DFT results

At the PET-OMAD-S (machine-learned potential) level, Mg14SiBi in Amm2 ((001) biaxial strain, ε = -1.5%) shows an energy relative to the unstrained cell of 2.188 meV/atom and a mean in-plane stress, positive in tension of -1.035 GPa.

According to PW91, Bi2O2Te in R3m (remark: doubtful: it includes the strain energy of another functional's geometry) has a formation energy of -0.63 eV per atom.

According to PBEsol, NbNiGe2Si2 in C2 (at 5 GPa) has a lattice constant a of 4.622 Å, a lattice constant b of 8.147 Å, a lattice constant c of 4.968 Å, a density of 6.961 g/cm³ and a mean distance to the nearest neighbour of 2.588 Å.

According to GFN1-xTB (tight binding), AlB5N6 in Cm has a volume of 6.8 Å³ per atom.

According to PET-OMat-S (machine-learned potential), LiSb3S8 in P2_1/c (at 3 GPa) has a volume of 21.5 Å³ per atom.

According to r²SCAN, Ni in Fm-3m has a density of states within about 0.2 eV of the Fermi level of 1.220 states/eV per atom, a mean Fermi velocity of 3.574 10⁵ m/s, a spin polarisation near the Fermi level of -76.84 % and a largest spin moment on one atom of 0.821 μB. Experimentally, it has an ordered moment of 0.6 μB (fcc, for Ni, 0 K, neutron diffraction).

At the HSE06@PBE level, GeSiO4 in P21/c (+1% uniaxial strain along [100], other dimensions held) shows a calculated smallest direct gap of 4.571 eV.

According to MACE-MPA-0 (machine-learned potential), the scandium gallium aluminum oxide ScGa2AlO6 in R3 has a bulk modulus of 185 GPa.

According to PBEsol, HfTi6C2N5 in R3m ((0001) biaxial strain, ε = -1.2%) has a lattice constant a of 2.991 Å, a lattice constant c of 52.23 Å, a density of 6.893 g/cm³, a mean distance to the nearest neighbour of 2.113 Å, a shortest distance from Hf to its first shell of neighbours of 2.186 Å and a longest distance from Hf to its first shell of neighbours of 2.198 Å.

According to PBEsol, Ti8Si5Ge3 in P2/m has a volume of 14.7 Å³ per atom.

According to HSE06, ordered MgSn0.5Ge0.5O3 in R3 has a calculated smallest direct gap of 4.748 eV.

At the PBEsol level, the rhenium molybdenum oxide ReMoO6 in P42_12 shows a volume of 13.5 Å³ per atom.

At the r2SCAN+rVV10 level, the gallium nitride GaN in P6_3/mmc (at 1.5 GPa) shows an electron effective mass of 0.20 electron masses. As measured, GaN (wurtzite, P63mc) at ambient pressure has an electron mass of 0.2 m_e (at band edge).

According to PBE0@PBE, Mg5ZnO6 in C2/m has a calculated smallest direct gap of 6.161 eV.

According to MACE-MPA-0 (machine-learned potential), BaHfNi4Al6 in P6/mmm (-1% uniaxial strain along [1-100]) has a volume of 16.2 Å³ per atom.

According to PBEsol, a free-standing 2D crystal of HfSnSe2Te2 (+1% in-plane uniaxial strain perpendicular to the shortest lattice vector) has a calculated band gap of 0.00 eV.

According to MACE-MPA-0 (machine-learned potential), α-Ti2O3 ((10-10) biaxial strain, ε = +1%) has an energy relative to the unstrained cell of 1.327 meV/atom and a mean in-plane stress, positive in tension of 2.103 GPa.

According to GLLB-SC, Al6As5Sb in P3m1 has a hole mass (harmonic mean over directions) of 0.308 m_e.

At the PBE level, NbO2 in I41/amd (-1.5% biaxial strain in the (001) plane) shows a volume of 11.7 Å³ per atom. When unstrained NbO2 (I41/a) is measured, the volume is 11.72 Å³/atom (diffraction).

According to PET-OMat-S (machine-learned potential), the manganese platinum nitride Mn3PtN in R-3m ((10-10) biaxial strain, ε = +1%) has an energy relative to the unstrained cell of 2.493 meV/atom and a mean in-plane stress, positive in tension of 3.074 GPa.

At the PET-OMat-S (machine-learned potential) level, PdNiGeSi in Pm (-2% uniaxial strain parallel to [100]) shows a volume of 14.4 Å³ per atom.

At the PET-MAD-S 1.6 (machine-learned potential) level, the tantalum niobium molybdenum phosphide TaNbMoP3 in Amm2 shows a shear modulus (Hill average) of 113.5 GPa, a Young's modulus (Hill average) of 280.2 GPa, a Poisson's ratio (Hill average) of 0.234, a longitudinal speed of sound in a polycrystal of 6.259 km/s, a transverse speed of sound in a polycrystal of 3.688 km/s and an elastic Debye temperature of 489.7 K.

At the vdW-DF2 level, the palladium tantalum niobium sulfide PdTaNbS6 in Cm (uniaxially strained by +2.25% along [010], zero transverse strain) shows a calculated band gap of 0.00 eV.

At the PBEsol level, RbYF4 in R-3m shows a lowest optical phonon at the zone centre (negative if imaginary) of 70.57 cm⁻¹.

At the PBE level, Ba2TiSnO6 in P4/mmm (+2% uniaxial strain along [001]) shows a volume of 14.0 Å³ per atom.

At the GFN1-xTB (tight binding) level, In2AlP2As in P3m1 (remark: without LO-TO splitting) shows a highest zone-center phonon of 365 cm⁻¹.

According to PBE, Ta4GeAlC2 in P-6m2 has a density of states within about 0.2 eV of the Fermi level of 0.390 states/eV per atom.

According to PBE+U, the strontium manganese indium fluoride SrMnInF7 in C2/c has a magnetic moment of 0.00 μB per atom.

At the PBE level, alpha-quartz SiO2 in P3_121 ((0001) biaxial strain, ε = -0.75%) (remark: doubtful) shows a hole mass (harmonic mean over directions) of 3.429 m_e.

At the PBE level, the hafnium cobalt boride HfCo3B2 in R-3m shows a volume of 10.1 Å³ per atom. As measured, HfCo3B2 (P6/mmm) has a volume of 10.27 Å³/atom (diffraction).

According to r²SCAN, InLiO in C2/m (at 4 GPa) has a volume of 15.3 Å³ per atom.

According to rev-vdW-DF2, Mo6SbS8 in R-3 ((0001) biaxial strain, ε = +1.5%) has a density of states within about 0.4 eV of the Fermi level of 0.431 states/eV per atom.